TiO2 (titanium dioxide) (Pna21, No. 33) / r2SCAN (remark: without LO-TO splitting) / highest phonon wavenumber at q = 0 (without LO–TO splitting) 1010 cm^-1 [experiment: TiO2 (rutile, P42/mnm): highest zone-centre phonon = 826 cm⁻¹ (Raman)]
Cs4BeSb2 (R-3m, No. 166) / r2SCAN (remark: without LO-TO splitting) / highest phonon wavenumber at q = 0 (without LO–TO splitting) 708 cm^-1
Cd5SSeTe3 (R3m, No. 160), +1.6% uniaxial strain along [0001], other dimensions held / HSE06 (remark: without LO-TO splitting) / highest phonon wavenumber at q = 0 (without LO–TO splitting) 264 cm^-1
SrCaPd2Ga2 (P-3m1, No. 164) / HSE06 (remark: without LO-TO splitting) / highest phonon wavenumber at q = 0 (without LO–TO splitting) 200 cm^-1
Sr2Fe2OS2Cl2 (I4/mmm, No. 139) / PBEsol (remark: without LO-TO splitting) / highest phonon wavenumber at q = 0 (without LO–TO splitting) 355 cm^-1
BaLaNb2O6 (P4/mmm, No. 123) / PBEsol (remark: without LO-TO splitting) / highest phonon wavenumber at q = 0 (without LO–TO splitting) 675 cm^-1
KMgTeI (P3m1, No. 156) / PBEsol (remark: without LO-TO splitting) / highest phonon wavenumber at q = 0 (without LO–TO splitting) 271 cm^-1
AgCu5 (P4/mmm, No. 123) / EAM (force field) (remark: without LO-TO splitting) / highest phonon wavenumber at q = 0 (without LO–TO splitting) 253 cm^-1
PdNiIn3 (P3m1, No. 156) / PBEsol (remark: without LO-TO splitting) / highest phonon wavenumber at q = 0 (without LO–TO splitting) 202 cm^-1
Zn4SSe2Te (Pmm2) / r2SCAN (remark: without LO-TO splitting) / highest phonon wavenumber at q = 0 (without LO–TO splitting) 288 cm^-1
ZnHgSeTe (P3m1) / Stillinger-Weber (force field) (remark: without LO-TO splitting) / highest phonon wavenumber at q = 0 (without LO–TO splitting) 306 cm^-1
Ca2IrGaN (P4/mmm) / HSE12+SOC (remark: without LO-TO splitting) / highest phonon wavenumber at q = 0 (without LO–TO splitting) 803 cm^-1
Sn3S5Se (P31m), +0.75% biaxial strain in the (0001) plane / HSE06+D3(BJ) (remark: without LO-TO splitting) / highest phonon wavenumber at q = 0 (without LO–TO splitting) 340 cm^-1
gamma-titanium aluminide, -2% uniaxial strain along [001] / LDA (remark: without LO-TO splitting) / highest phonon wavenumber at q = 0 (without LO–TO splitting) 326 cm^-1
Ba3SrAu2O4Cl2 (Cm, No. 8) / r2SCAN (remark: without LO-TO splitting) / highest phonon wavenumber at q = 0 (without LO–TO splitting) 591 cm^-1
RhCuAl2 (P4/mmm, No. 123) / PBEsol (remark: without LO-TO splitting) / highest phonon wavenumber at q = 0 (without LO–TO splitting) 371 cm^-1
Ge3Si2 (R-3m) / GFN1-xTB (tight binding) (remark: without LO-TO splitting) / highest phonon wavenumber at q = 0 (without LO–TO splitting) 383 cm^-1
Pb3Zn2Te5 (I-4m2, No. 119) / HSE06 (remark: without LO-TO splitting) / highest phonon wavenumber at q = 0 (without LO–TO splitting) 169 cm^-1
Ca3ZnO4 (Cmmm, No. 65) / MACE-MPA-0 (machine-learned potential) (remark: without LO-TO splitting) / highest phonon wavenumber at q = 0 (without LO–TO splitting) 491 cm^-1
In2GaN3 (P-3m1, No. 164), +1.5% uniaxial strain along [0001] / r2SCAN (remark: without LO-TO splitting) / highest phonon wavenumber at q = 0 (without LO–TO splitting) 576 cm^-1
β-HgS (F-43m), +0.5% uniaxial strain along [001] / PBEsol+D3 (remark: doubtful: the differences between the cells may be largely numerical noise or rounding; without LO-TO splitting) / highest phonon wavenumber at q = 0 (without LO–TO splitting) 219 cm^-1 [experiment: HgS (F-43m): highest zone-centre phonon = 177 cm⁻¹ (film, optical spectra)]
kotulskite (PdTe) (P63/mmc), +1% biaxial strain in the (0001) plane, other dimensions held / N12 (remark: without LO-TO splitting) / highest phonon wavenumber at q = 0 (without LO–TO splitting) 183 cm^-1
Ta3NbCr8 (P-4m2, No. 115) / PBEsol (remark: without LO-TO splitting) / highest phonon wavenumber at q = 0 (without LO–TO splitting) 420 cm^-1
TaPt2 (Immm, No. 71), at 3 GPa / MACE-MPA-0 (machine-learned potential) (remark: without LO-TO splitting) / highest phonon wavenumber at q = 0 (without LO–TO splitting) 166 cm^-1
1T-titanium ditelluride, +4.5% shear strain between [1-100] and [11-20] / HSE06+D3(BJ) (remark: without LO-TO splitting) / highest phonon wavenumber at q = 0 (without LO–TO splitting) 315 cm^-1
SrMgCu2Cd2 (P-3m1, No. 164) / HSE12s (remark: without LO-TO splitting) / highest phonon wavenumber at q = 0 (without LO–TO splitting) 199 cm^-1
SrCa3Rh (Pm-3m, No. 221) / PBEsol (remark: without LO-TO splitting) / highest phonon wavenumber at q = 0 (without LO–TO splitting) 193 cm^-1
CaIrSn (P4/nmm, No. 129) / r2SCAN (remark: without LO-TO splitting) / highest phonon wavenumber at q = 0 (without LO–TO splitting) 207 cm^-1
NiAgAl2 (Fm-3m, No. 225) / PET-OMat-S (machine-learned potential) (remark: without LO-TO splitting) / highest phonon wavenumber at q = 0 (without LO–TO splitting) 260 cm^-1
Sc2AgGa3 (Pmm2, No. 25), at 12 GPa / PET-OMat-S (machine-learned potential) (remark: without LO-TO splitting) / highest phonon wavenumber at q = 0 (without LO–TO splitting) 287 cm^-1
WAs2 (tungsten diarsenide) (C2/m, No. 12), +2.4% biaxial strain in the (010) plane / PBEsol (remark: without LO-TO splitting) / highest phonon wavenumber at q = 0 (without LO–TO splitting) 268 cm^-1
half-Heusler ZrPdSn / PBEsol (remark: without LO-TO splitting) / highest phonon wavenumber at q = 0 (without LO–TO splitting) 200 cm^-1